Simulation summary

rMGGAC run on C7 Mo2 W5 (space group P6̄m2), zirconium dopant on a tungsten site (site 1 of 3), 20% Zr finished: D(E) averaged from about 0.4 eV below to about 0.4 eV above E_F = 0.277 states/eV per atom
GGA-PBEsol run on Cr1 Mn3 S6 (space group R3̄), zinc dopant on a manganese site (site 2 of 2), 1 in 9 finished: substitutional energy = 1.0 eV
r²SCAN run on ZrRuNiIn (space group F-43m), (110) surface, 6.7 Å film finished: work function = 4.2 eV
r²SCAN run on InGaAl3As5 (space group Cm), neutral As vacancy (site 4 of 5), 30-atom cell (remark: doubtful: the moment doesn't fit the electron count, so bands are partly filled on this k-mesh) finished: net spin magnetisation per cell = 0.778 μ_B, largest atomic spin magnetic moment = 0.092 μ_B
r²SCAN+SOC run on In5PAs4 (space group I4/mmm), (100) surface, 4.0 Å film (remark: doubtful: it includes the strain energy of another functional's geometry) finished: γ_surf = 0.5 J m⁻²
rVV10 run on SnS (space group Amm2), Al substituting for Sn (4-fold site), 16.7% Al (remark: doubtful: the cells may differ in a second way, such as a distortion that only some of them made, so their differences needn't come from the stated change) finished: D(E) averaged from about 0.4 eV below to about 0.4 eV above E_F = 0.222 states/eV per atom
SevenNet-0 (machine-learned potential) run on ReOF2, neutral O vacancy in a sheet, 32-atom cell, from the pure elements finished: defect formation enthalpy ΔH_f = 3.0 eV
r²SCAN+SOC run on C6 Nb2 Ta3 Ti1 (space group P1), neutral tantalum vacancy (site 2 of 3), 24-atom cell, from the pure elements (remark: doubtful: it includes the strain energy of another functional's geometry) finished: defect formation enthalpy ΔH_f = 4.8 eV
GGA-PBEsol run on Hf4ZrSSe9 (space group P3m1), neutral H interstitial, 45-atom cell, from the pure elements (remark: doubtful: it includes the strain energy of another functional's geometry) finished: defect formation enthalpy ΔH_f = 1.0 eV
r²SCAN run on PbHfO₃ (lead hafnium oxide) (space group R3̄), (112̄0) surface, 8.5 Å film finished: γ_surf = 0.8 J m⁻²
PET-MAD-S 1.6 (machine-learned potential) run on Si4 V1 W1 (space group P4/mmm) finished: compression modulus = 199 GPa
PBEsol+D3(BJ) run on SrBeAsH (space group P4/nmm) finished: computed largest energy gap near the Fermi level = 0.976 eV, computed electronic gap between occupied and empty levels = 0.976 eV
r²SCAN+rVV10 run on TiNb2WAl12 (space group Cmm2) finished: D(E) averaged from about 0.4 eV below to about 0.4 eV above E_F = 0.187 states/eV per atom
HSE run on Mn1 W4 (100) surface (space group I4/m), 6.9 Å film finished: D(E) averaged from about 0.2 eV below to about 0.2 eV above E_F = 0.568 states/eV per atom, DOS spin polarization near E_F = -2.73 %, largest atomic spin magnetic moment = 4.108 μ_B
GGA-PBEsol run on Al1 As4 Ga6 P3 (space group Cm), neutral phosphorus vacancy (site 1 of 3), 42-atom cell, from the pure elements finished: defect formation enthalpy ΔH_f = 3.2 eV
PET-OMat-S (machine-learned potential) run on Ba2 Ga3 Si1 (space group P6̄m2), aluminum dopant on a silicon site, 1 in 4 finished: substitutional energy = 0.1 eV
PET-MAD-S 1.6 (machine-learned potential) run on Sr3PtSn3 (space group P-1), Sb substituting for Sn (next to 1 Pt and 1 Sn), 1 in 12 finished: substitutional energy = -0.8 eV
GGA-PBEsol run on CsLiZrF6 (space group P312) finished: directionally averaged hole effective mass (harmonic mean) = 2.389 m0, polycrystalline shear modulus in the Voigt-Reuss-Hill approximation = 10.06 GPa, isotropic Young's modulus in the Voigt–Reuss–Hill (VRH) scheme = 26.40 GPa, second-order elastic constant C11 = 41.46 GPa, second-order elastic constant C12 = 18.86 GPa
r²SCAN run on Fe2 Ir1 Rh6 (001) surface (space group C2/m), 19.3 Å film finished: γ_surf = 2.2 J m⁻²
r²SCAN run on Be1 Se4 Zn3 (112̄0) surface (space group R3m), 5.8 Å film finished: γ_surf = 0.4 J m⁻²
HSE run on Ga2BiSbO8 (space group Cmmm), (010) surface, 10.0 Å film finished: computed direct band gap = 2.050 eV
PET-MAD-S 1.6 (machine-learned potential) run on Ga3 Ni1 Pt4 Y2 (space group C222), silicon dopant on a gallium site (8-fold site), 1 in 9 finished: substitutional energy = -0.1 eV
LDA run on In2 Ti1 V3 (space group Amm2) (remark: doubtful: it includes the strain energy of another functional's geometry) finished: formation energy per atom = 0.0 eV atom⁻¹
r²SCAN+rVV10 run on beta-sodium metagallate (010) surface, 10.8 Å film finished: electron affinity = 3.1 eV
GGA-PBEsol run on Eu1 P1 Pd1 (112̄0) surface (space group P6₃/mmc), 6.2 Å film (remark: doubtful) finished: D(E) averaged from about 0.2 eV below to about 0.2 eV above E_F = 2.119 states/eV per atom
r²SCAN run on S6 Sr1 W2 (space group C2/m) (remark: doubtful) finished: directionally averaged hole effective mass (harmonic mean) = 0.662 m0
HSE run on AuCu3 (space group Pmmm), Pd substituting for Au, 1 in 8 finished: substitutional energy = -0.5 eV
PET-OMAD-S (machine-learned potential) run on Zr2AuAg (space group P4mm) finished: atomic volume = 19 A^3/atom
r²SCAN run on C8 Si5 Ta3 (space group Pm) finished: lattice parameter a = 5.701 angstrom, b lattice parameter = 3.177 angstrom, unit-cell parameter c = 10.46 angstrom
PET-OMat-S (machine-learned potential) run on PaCl4 (space group I41/amd) finished: atomic volume = 27 A^3/atom [measured: volume 26.25 Å³/atom (diffraction)]
r²SCAN run on Pt3Ni4 (space group R-3m) finished: D(E) averaged from about 0.4 eV below to about 0.4 eV above E_F = 0.934 states/eV per atom, DOS spin polarization near E_F = -45.39 %, largest atomic spin magnetic moment = 0.996 μ_B
GGA-PBEsol run on Y2ScAlO6 (space group R-3), (11-20) surface, 10.9 Å film finished: valence band maximum below the vacuum level = 6.0 eV